Calculated properties

compound & symmetry & system & method & remark & result & experiment \\
\hline
NaSnF$_2$Br & P2$_1$/m & in the unit cell of NaSnF$_2$Cl & LDA & - & mean electron mass 0.69 m_e & - \\
CH7N7O4 & Pc & +2.4% biaxial strain in the (001) plane & r2SCAN+D3(BJ) & - & lattice constant a 3.470 Å; lattice constant b 7.455 Å; lattice constant c 13.45 Å; density 1.734 g/cm³; mean distance to the nearest neighbour 1.116 Å; shortest distance from H to its first shell of neighbours 1.007 Å & CH7N7O4 (Pc): a = 3.599 Å (single crystal, 293 K, single-crystal X-ray diffraction, on the paper's own axes) \\
AuBa2N & R-3m & - & r²SCAN & - & volume 28.2 Å³/atom & - \\
C$_9$H$_8$BrNO & P$\bar{1}$ & under an applied pressure of 4 GPa & rVV10 & - & lowest optical phonon at the zone centre (negative if imaginary) 69.51 cm⁻¹ & - \\
FeI$_3$ & R$\bar{3}$ & - & rVV10 & doubtful & volume 31.8 Å³/atom & - \\
Pd$_8$Zn$_2$Bi & C2/m & - & r²SCAN & - & mean distance from the Bi site to its 12 nearest neighbours 2.887 Å & - \\
bromoform (CHBr$_3$) & P6$_3$ & - & r2SCAN+D3(BJ) & - & lowest optical phonon at the zone centre (negative if imaginary) 34.29 cm⁻¹ & - \\
Sr2PtZn & R3m & - & HSE06 & - & volume 33.7 Å³/atom & - \\
SrCdF4 & Cmcm & - & r²SCAN & - & mean electron mass 0.57 m_e & - \\
CaB4O7 & Cmcm & +3.6% biaxial strain in the (001) plane, other dimensions held & SevenNet-0 (machine-learned potential) & - & energy relative to the unstrained cell 26.18 meV/atom; mean in-plane stress, positive in tension 11.55 GPa & - \\
SrRu$_2$Ga$_5$ & Immm & under +1.5% shear between [010] and [100] & r²SCAN & - & mean distance to the nearest neighbour 2.561 Å; shortest distance from Sr to its first shell of neighbours 3.317 Å; longest distance from Sr to its first shell of neighbours 3.980 Å & - \\
InScBi & P4/nmm & - & LDA & - & density of states within about 0.2 eV of the Fermi level 0.918 states/eV per atom & - \\
Pd4Au2Ag3 & C2/m & - & PET-OMat-S (machine-learned potential) & - & lowest optical phonon at the zone centre (negative if imaginary) 58.10 cm⁻¹ & - \\
BaGa$_2$B$_2$Se$_7$ & R32 & - & PBEsol & - & energy of formation -0.45 eV/atom & - \\
PoBiBr & P3m1 & +3% uniaxial strain along [11-20] & LDA & - & mean electron mass 0.12 m_e & - \\
Nb$_4$HgAlC$_2$ & P$\bar{6}$m2 & - & PBEsol & - & energy of formation -0.52 eV/atom & - \\
Sr$_2$CdH$_6$ & P$\bar{3}$m1 & in the unit cell of Sr$_2$MgH$_6$ & M06-SX & - & theoretical band gap 2.46 eV & - \\
SnPtS$_4$ & C2/m & in the unit cell of SnPtSe$_4$ & r2SCAN+rVV10 & - & bulk modulus 19 GPa & - \\
MnCoSi & I4mm & in the unit cell of MnCoGe & PBEsol & - & bulk modulus 126 GPa & - \\
Rb3MnO4 & I-42m & - & r²SCAN & - & energy of formation -1.82 eV/atom & - \\
BAl6N6Sb & R3m & - & HSE06 & - & theoretical band gap 0.00 eV & - \\
BaCa3Ge4O12 & Pm & -2.4% biaxial strain in the (100) plane & PBEsol & - & lattice constant a 5.442 Å; lattice constant b 7.369 Å; lattice constant c 5.234 Å; density 5.856 g/cm³; mean distance to the nearest neighbour 1.988 Å; shortest distance from Ca to its first shell of neighbours 2.339 Å & - \\
RhPdBi & P4/nmm & - & r²SCAN & doubtful: the cell is unstable against strain in DFT & elastic constant C11 166.0 GPa; elastic constant C12 97.71 GPa; elastic constant C13 100.8 GPa; elastic constant C33 210.4 GPa; elastic constant C44 -21.24 GPa & - \\
theta-Al2O3 & C2/m & - & r²SCAN & - & theoretical smallest direct gap 5.877 eV & Al2O3 (hR10, R-3c): band gap = 8.7 eV (ceramic, >99% purity) \\